Crystal & Space group & Theory & Result & expt. \\
\hline
rubidium aluminum sulfate (RbAl(SO4)2) & C2/m, no. 12 & r2SCAN & effective mass m_n* for electrons 21° away from [10−1] 0.55 m_0; m_e* perpendicular to that axis 0.54 m_0 & - \\
CsHgCl2 & I4/mmm, no. 139 & r2SCAN+rVV10 & V/N 32.2 Å^3/atom & - \\
Sc4Mg & I4/mmm, no. 139 & r2SCAN & reflectance at a wavelength of 450 nm 48 %; reflectance at a wavelength of 550 nm 51 %; reflectance at a wavelength of 633 nm 54 %; reflectance at a wavelength of 650 nm 54 % & - \\
V4OF11 & P1 & r2SCAN+U & number of electrons in occupied 3d states per V atom 2.9; mean energy of the filled vanadium 3d states measured from the valence band edge -2.93 eV; number of electrons in occupied 2p states per O atom 4.6; mean energy of the filled oxygen 2p states measured from the valence band edge -4.02 eV; number of electrons in occupied 2p states per F atom 5.6; mean energy of the filled fluorine 2p states measured from the valence band edge -5.13 eV & - \\
Li2PbGeTe4 & Cm, no. 8 & HSE06 & calculated VBM–CBM gap 1.14 eV & - \\
Mg4ZnIn5 & P-1, no. 2 & r2SCAN & elastic constant C24 2.2 GPa; elastic constant C25 -2.1 GPa; elastic constant C26 -1.6 GPa; elastic constant C34 -1.5 GPa; elastic constant C35 4.1 GPa; elastic constant C36 2.2 GPa & - \\
Nb12RhSn3 & Pmmm, no. 47 & r2SCAN & DOS(E_F) (with SOC) 0.85 per eV per atom & - \\
C14H11DyN2O11 & P-1, no. 2 & r2SCAN+rVV10 shifted to the HSE06 gap & static refractive index n(0) 1.80; high-frequency relative permittivity 3.23; real part of the complex refractive index at 589 nm 1.85; zero-frequency electronic birefringence Δn(0) 0.410; Δn at 589 nm 0.469; Abbe number (ν_d) 18 & - \\
RhZnGa2 & Cmcm, no. 63 & r2SCAN & average Bader charge of Rh -0.90 e; average Bader charge of Zn 0.35 e; average Bader charge of Ga 0.27 e & - \\
HfZrGe & P-62m, no. 189 & r2SCAN & partial DOS of Hf 5d states at E_F per eV and Hf atom 0.52; partial DOS of Zr 4d states at E_F per eV and Zr atom 0.59; partial DOS of Ge 4s states at E_F per eV and Ge atom 0.010; partial DOS of Ge 4p states at E_F per eV and Ge atom 0.091 & - \\
Cr2FeIr3 & Cmmm & r2SCAN & absolute local spin moment on Cr including SOC 2.60 μB; absolute local spin moment on Fe including SOC 2.98 μB; absolute local spin moment on Ir including SOC 0.12 μB & - \\
YRh4P2 & P42/mnm & r2SCAN & ε_2^inter(0.5 eV) 55; ε_2^inter(0.75 eV) 38; ε_2^inter(1 eV) 34; ε_2^inter(1.25 eV) 34; ε_2^inter(1.5 eV) 35; ε_2^inter(2 eV) 27 & - \\
MnPd6Ag & P4/mmm & r2SCAN & magnetization M 0.00 μB/atom & - \\
MgPdAuIn & F-43m, no. 216 & r2SCAN & density of states at the Fermi level 0.28 per eV per atom & - \\
Mg2Ni2Sn & C2/c, no. 15 & r2SCAN & real part of the dielectric constant at a wavelength of 633 nm -4.5; dielectric loss factor ε″ at 633 nm wavelength 20 & - \\
CaFe3N3 & P21/m, no. 11 & r2SCAN shifted to the HSE06 gap & calculated energy difference ΔE (absorption onset minus band gap) 0.15 eV; threshold energy for direct absorption of 10 per micrometer 1.25 eV; direct absorption coefficient at 589 nm 41 per μm; limiting efficiency of a 0.5-micrometre-thick solar cell based on the direct absorption spectrum 27.7 % & - \\
W3NiB3 & Cmcm, no. 63 & r2SCAN & number of electrons in occupied 5d states per W atom 4.9; DOS-weighted average of E − E_F over occupied W 5d states -4.16 eV; number of electrons in occupied 3d states per Ni atom 8.7; DOS-weighted average of E − E_F over occupied Ni 3d states -3.16 eV; number of electrons in occupied 2p states per B atom 2.6; DOS-weighted average of E − E_F over occupied B 2p states -5.71 eV & - \\
WCl5 & C2/m & r2SCAN+U+rVV10 & formation energy from the elements -0.96 eV atom⁻¹ & formation enthalpy -0.895 eV/atom (monoclinic) \\
V4MnRu & P4/mmm & r2SCAN & incompressibility 150 GPa & - \\
Fe5Co & Cmmm & r2SCAN & small-sphere absorption in water over the 400–700 nm range 14 μm²/μm³; small-sphere absorption in water over the 700–1350 nm range 6.0 μm²/μm³ & - \\
YMg2Ti3S8 & R-3m, no. 166 & r2SCAN & formation energy from the elements -1.72 eV atom⁻¹ & - \\
Sc4HfAs5 & Immm, no. 71 & r2SCAN & calculated VBM–CBM gap 0.00 eV & - \\
La2RuAgGa & P21/m, no. 11 & r2SCAN & mean atoms-in-molecules (AIM) basin volume for La 24.7 Å3; mean atoms-in-molecules (AIM) basin volume for Ru 24.4 Å3; mean atoms-in-molecules (AIM) basin volume for Ag 29.2 Å3; mean atoms-in-molecules (AIM) basin volume for Ga 20.3 Å3 & - \\
Ba2MgTaO6 & Fm-3m, no. 225 & r2SCAN & real part of the dielectric constant at a wavelength of 633 nm 2.5; dielectric loss factor ε″ at 633 nm wavelength 0.17 & - \\
Y2PtAg & Fm-3m, no. 225 & r2SCAN & formation energy from the elements -0.81 eV atom⁻¹ & - \\
Mg2RhGe & P63/mmc, no. 194 & r2SCAN & nearest-neighbour bond length d(Rh–Ge) 2.46 Å; nearest-neighbour bond length d(Mg–Rh) 2.86 Å & - \\
LaY5Al4 & P4/mmm, no. 123 & r2SCAN & V/N 25.9 Å^3/atom & - \\
K2Na2HgAs2 & R-3m & r2SCAN+rVV10 & zz component of the K electric-field-gradient tensor in its principal axis system 0.78 ×10²¹ V/m²; asymmetry parameter of the electric field gradient at K 0.00; size of the K NMR quadrupolar coupling C_Q 1.13 MHz; highest nuclear quadrupole resonance frequency of potassium 0.567 MHz; zz component of the Na electric-field-gradient tensor in its principal axis system 1.48 ×10²¹ V/m²; asymmetry parameter of the electric field gradient at Na 0.00 & - \\
Mg2PdSn & P63/mmc, no. 194 & r2SCAN & partial DOS of Pd 4d states at E_F per eV and Pd atom 0.10; partial DOS of Sn 5s states at E_F per eV and Sn atom 0.025; partial DOS of Sn 5p states at E_F per eV and Sn atom 0.39 & - \\
MgZn3S4 & P-43m, no. 215 & GW (G0W0@r2SCAN) & calculated direct band gap 4.02 eV; Z factor at the valence band edge 0.78; quasiparticle weight at the conduction band minimum 0.82; calculated band gap in the presence of spin-orbit coupling 4.00 eV; calculated direct gap E_g,dir with spin-orbit coupling included 4.00 eV & Zn0.75Mg0.25S (alloy, P63mc): band gap 3.95 eV (film, 300 K, optical transmission) \\
CaHgSn & P63/mmc, no. 194 & r2SCAN & number of electrons in occupied 5d states per Hg atom 9.9; DOS-weighted average of E − E_F over occupied Hg 5d states -8.19 eV; number of electrons in occupied 5s states per Sn atom 1.7; DOS-weighted average of E − E_F over occupied Sn 5s states -7.73 eV; number of electrons in occupied 5p states per Sn atom 4.1; DOS-weighted average of E − E_F over occupied Sn 5p states -2.37 eV & - \\
Pd6CuZn3 & P21/m, no. 11 & r2SCAN & partial DOS of Pd 4d states at E_F per eV and Pd atom 0.15; partial DOS of Cu 3d states at E_F per eV and Cu atom 0.13; partial DOS of Zn 3d states at E_F per eV and Zn atom 0.005 & - \\